Computed values

r2SCAN+rVV10 gives PbBiCuO2Te (P4/nmm) (orbitals: Bi Cu O Pb Te) an E_exf of 26.4 meV Å⁻², a Bi s-projected share of the highest occupied states of the isolated monolayer of 0.00 %, a proportion of bismuth p states at the top of the valence band of a free-standing single layer of 2 %, a Cu s-projected share of the highest occupied states of the isolated monolayer of 0.00 %, a Cu-d weight at the VBM (freestanding layer) of 25 % and an O s-projected share of the highest occupied states of the isolated monolayer of 0.00 %.
r2SCAN gives a (11-1)-oriented NaLaMgTeO6 surface (P2_1) a surface energy of 1.16 J/m².
r2SCAN predicts that ZnV2O6 (Cmce) has a cell volume per atom of 11.6 Å3/atom. Measurements on ZnV2O6 (C2) find a volume of 11.07 Å³/atom (diffraction).
r2SCAN gives ThAl4C4 (P-3m1) a calculated energy gap of 0.05 eV.
r2SCAN predicts that NaGdOs3Si3 (P4/nmm) (remark: the magnetic order is undecided) has a maximum local moment m_max of 7.05 μB, a magnetization of 0.58 T, an absolute DOS spin polarization at E_F of 9 % and an energetic preference for ferromagnetism over the lowest-lying alternative ordering of 0.0 meV per magnetic atom.
r2SCAN gives KC3H (Imma) a cell volume per atom of 13.9 Å3/atom.
r2SCAN predicts that a (10-1)-oriented Na3La8CuNb4O24 surface (P-1) has a surface energy of 0.95 J/m².
DD-RSH-CAM, as a correction to r2SCAN+rVV10 predicts that a (110)-oriented Sm3AlO6 surface (Cmc2_1) (remark: 4f levels left out) has a depth of the valence band maximum below the vacuum level from DD-RSH-CAM of 6.72 eV and a depth of the DD-RSH-CAM conduction band minimum below the vacuum level of -0.54 eV.